When hexagonal Bi2Ti6P (#189) is calculated with DFT (r2SCAN), the heat of formation is -0.56 eV/atom.
When tetragonal AlCoCr6 (#123) is calculated with SevenNet-l3i5 (machine-learned potential), the cell volume per atom is 12.2 Å3/atom.
When tetragonal Ni12Pt3Fe (#123) is calculated with MGGAC, the magnetic moment is 0.83 μB per atom.
We ran r2SCAN+D3(BJ)-ATM on triclinic C14H10N4O4 (#2) (2 GPa) and found that its cell volume per atom is 9.1 Å3/atom. In the lab, C14H10N4O4 (P-1) at ambient pressure shows a volume of 10.53 Å³/atom (298 K, diffraction).
When rhombohedral ordered ScAuTe1.75Se0.25 (#160) is calculated with DFT (PBEsol), the calculated density is 7.676 g/cm3, the average nearest-neighbor distance ⟨dNN⟩ is 2.720 Å, the lattice parameter a is 8.293 Å, the lattice parameter c is 21.14 Å and the mean distance between the gold site and the 6 closest atoms is 2.982 Å.
When Ce2Ag2O2TeS (Imma) is calculated with r2SCAN+SOC, the magnetic moment is 0.24 μB per atom.
We ran HISS on tetragonal FePd2Co2 (#107) and found that its magnetic moment is 1.50 μB per atom.
When hexagonal Mn4C2PSe (#187) is calculated with r2SCAN+rVV10 (remark: doubtful: it includes the strain energy of another functional's geometry), the heat of formation is -0.17 eV/atom.